Q: What does DFT-LDA give for w-boron nitride?
A: The lowest optical-branch frequency at the BZ center (negative for an imaginary mode) is 474.8 cm^-1, the direction-averaged optical dielectric constant is 4.573, the long-wavelength index of refraction (isotropic average) is 2.139 and the birefringence n_∥ − n_⊥ relative to the optic axis is 0.037.
In experiments on BN (4-coordinated), the refractive index is 2.117 (at 589 nm). In experiments on BN (cubic, F-43m), the electronic permittivity is 4.5 (300 K). In experiments on BN (hexagonal layered (hBN), P63/mmc), the size of the birefringence is 0.9 (single crystal, at 250 nm, optically negative, imaging spectroscopic ellipsometry).

Task: estimate the RPBE result for InGaAlP3 [Cm] (-3% uniaxial strain along [010]).
Answer: directionally averaged hole effective mass (harmonic mean) 0.264 m₀

Q: What does r2SCAN meta-GGA give for tetragonal HfZr2TiO8 (hafnium zirconium titanium oxide) [I-42m] (+0.8% uniaxial strain along [001])?
A: The theoretical E_g is 3.84 eV.

Q: What does HSE03 give for a sheet of MgZnBr4 (on the lattice of MgCdBr4)?
A: The theoretical minimum direct band gap is 4.700 eV.

Q: What does DFT (PBEsol) give for monoclinic ZnIn2Se2Te2 [C2]?
A: The cell volume per atom is 29.8 Å3/atom.

Q: What does PET-OMAD-S (machine-learned potential) give for SnGe4Se3Te2 [R3m]?
A: The G_H is 22.76 GPa, the E_VRH is 57.65 GPa, the elastic stiffness c11 is 87.83 GPa, the elastic stiffness c12 is 24.08 GPa, the elastic stiffness c13 is 30.59 GPa and the elastic stiffness c33 is 43.21 GPa.

Task: estimate the HSE06@PBE result for MgZnAl4O8 [F-43m] (-0.75% biaxial strain in the (111) plane).
Answer: theoretical minimum direct band gap 6.452 eV

Task: estimate the DFT (PBEsol) result for tetragonal sodium bismuth titanate [P4/mmm] (remark: doubtful).
Answer: CBM effective mass 0.67 m₀

Task: estimate the DFT (PBE) result for rhombohedral KLiNb2O6 (potassium lithium niobium oxide) [R3].
Answer: directionally averaged hole effective mass (harmonic mean) 1.685 m₀

Task: estimate the DFT (PBEsol) result for Ag3Cu2NiSn2 [Pm] (+1.5% biaxial strain in the (001) plane).
Answer: longest Ni bond length in the first coordination shell 3.112 Å and strain perpendicular to the (001) plane -1.605 %

Q: What does DFT (PBE) give for trigonal Eu4HgSnS6 (europium mercury tin sulfide) [P-3m1]?
A: The DOS near E_F (about ±0.4 eV) is 1.046 states/eV per atom, the spin polarization around the Fermi energy is 76.61 % and the maximum spin magnetic moment on a single atom is 6.711 μ_B.

Q: What does DFT (PBEsol) give for Si2GeSn [Cm]?
A: The lattice parameter along the a axis is 15.19 Å, the b is 4.020 Å, the unit cell dimension c is 9.696 Å, the volumetric mass density is 4.330 g cm⁻³, the mean NN distance is 2.434 Å and the angle between the a and c axes of the conventional cell is 105.9 °.

Q: What does DFT (PBEsol) give for AlB2-type ScB2 [P6/mmm]?
A: The cell volume per atom is 9.8 Å3/atom.
When it is measured, the volume is 10.08 Å³/atom (diffraction).

Task: estimate the DFT (PBEsol) result for rhombohedral lanthanum aluminate (+2.25% uniaxial strain along [11-20], other dimensions held).
Answer: strain-induced change in total energy 5.708 meV atom⁻¹ and uniaxial stress (tension positive) 7.611 GPa

Q: What does SevenNet-l3i5 (machine-learned potential) give for tetragonal RuNiGe2 (ruthenium nickel germanide) [P4/mmm]?
A: The elastic stiffness c44 is 21.10 GPa, the Poisson's ratio (Voigt–Reuss–Hill average) is 0.438, the v_L (polycrystal) is 4.520 km/s, the polycrystalline shear wave velocity is 1.502 km/s and the elastic-constant Debye temperature T_D is 214.7 K.

Task: estimate the PET-MAD-S 1.6 (machine-learned potential) result for monoclinic Mg2SnGeN4 [Pc] (+2% uniaxial strain along [001], other dimensions held).
Answer: strain-induced change in total energy 3.663 meV atom⁻¹ and uniaxial stress (tension positive) 4.588 GPa

Task: estimate the DFT (PBEsol) result for CsTlBrF2 [Imm2] (remark: doubtful).
Answer: CBM effective mass 0.65 m₀

Q: What does DFT (PBEsol) give for monoclinic Na5InGe2 (sodium indium germanide) [P21/m]?
A: The formation energy per atom is -0.09 eV per atom.

Q: What does HSE06@PBE give for beta-germanium nitride?
A: The theoretical E_g is 3.31 eV.

Q: What does DFT (PBEsol) give for orthorhombic InSbPAs [Pmm2] (on the lattice of InGaPAs) (remark: doubtful)?
A: The mean Fermi velocity ⟨v_F⟩ is 5.640 10⁵ m/s.

Task: estimate the DFT-LDA result for Mo2SSeTe2 [P-6m2] (P-6m2 order with 14% unlike pairs).
Answer: energy relative to the ordered P3m1 structure 1.060 meV atom⁻¹

Task: estimate the r2SCAN meta-GGA result for orthorhombic HfZrSi2O8 [Amm2].
Answer: formation energy per atom -2.90 eV per atom

Task: estimate the DFT-LDA result for orthorhombic OsRh3B8 (osmium rhodium boride) [Amm2].
Answer: cell volume per atom 8.9 Å3/atom

Task: estimate the r2SCAN+rVV10 result for trigonal In2GaSeS3 [P3m1] (at 1.5 GPa).
Answer: DOS near E_F (about ±0.2 eV) 0.432 states/eV per atom